DFT results

PtCo$_{3}$GeSi$_{3}$ (R3, no. 146) by SevenNet-l3i5 (machine-learned potential) => lowest zone-center optical phonon frequency (negative if imaginary) 86.21 1/cm
FeMnSi$_{4}$ (I422, no. 97) by MACE-MPA-0 (machine-learned potential) => volume 12.5 Å³/atom
AlGa$_{3}$P$_{2}$As$_{2}$ (Cm, no. 8), uniaxial [001] strain of +1.5% by GW (G₀W₀@PBE) => theoretical band gap 1.71 eV
NbKO$_{3}$ (Amm2, no. 38), -1% biaxial strain parallel to (100) by PBEsol => lattice parameter a 3.982 angstrom, lattice parameter b 5.625 angstrom, c lattice constant 5.641 angstrom, volumetric mass density 4.731 g/cc, mean nearest-neighbor separation 2.086 angstrom, shortest center-to-vertex distance in the Nb coordination polyhedron 1.897 angstrom [measured: NbKO3 (perovskite, Amm2): a = 4.007 Å (on the paper's own axes); unstrained NbKO3 (orthorhombic, Amm2): density = 4.617 g/cm³]
SnNiZr (P$\bar{6}$2m, no. 189) by PBEsol (remark: doubtful: it includes the strain energy of another functional's geometry) => E$_{f}$ -0.58 eV per atom
Cd$_{4}$S$_{2}$TeSe (P4mm, no. 99) by PET-OMAD-S (machine-learned potential) (remark: doubtful: it includes the strain energy of another functional's geometry) => E$_{f}$ -0.39 eV per atom
GaIn$_{3}$Se$_{2}$S$_{2}$ (P3m1, no. 156), +3% biaxial strain parallel to (0001) by LDA => theoretical band gap 0.00 eV
BiTi$_{3}$ (P6$_{3}$/mmc, no. 194) by AM05 => DOS within ~0.2 eV of E$_{F}$ 1.589 states/eV per atom
Sn$_{4}$S$_{2}$SeTe (Pm, no. 6) by LDA => E$_{f}$ -0.47 eV per atom
Ir$_{3}$Te$_{5}$Se (Cm, no. 8), +0.8% biaxial strain parallel to (010) by PET-MAD-S 1.6 (machine-learned potential) => volume 23.8 Å³/atom
ZnCdSSe (Pmm2, no. 25) by HSE06@PBE => theoretical band gap 1.76 eV [measured: Cd0.5Zn0.5S0.5Se0.5 (wurtzite, P63mc): band gap = 2.45 eV (film, 300 K, optical transmission)]
WSi$_{3}$C$_{4}$ (P3m1, no. 156), +2.25% biaxial strain parallel to (0001) by r2SCAN => theoretical band gap 0.00 eV
LuLaFe4 (F-43m) by PBEsol => DOS within ~0.2 eV of E$_{F}$ 1.036 states/eV per atom, spin polarisation near the Fermi level -39.30 %, largest atomic spin magnetic moment 2.044 μB
β-Si3N4 (P63/m), started as P63/m by PBE => lowest zone-center optical phonon frequency (negative if imaginary) 176.4 1/cm, mean high-frequency relative permittivity 4.272 [measured: electronic permittivity = 4]
hcp Er by PET-OMat-S (machine-learned potential) => volume 30.9 Å³/atom [measured: volume = 30.50 Å³/atom (43 K, diffraction)]
CdSnSeTe (R3m, no. 160), fixed SnGeSeTe cell by rVV10 => mean nearest-neighbor separation 2.980 angstrom, average distance from the Cd site to its 6 nearest neighbors 3.023 angstrom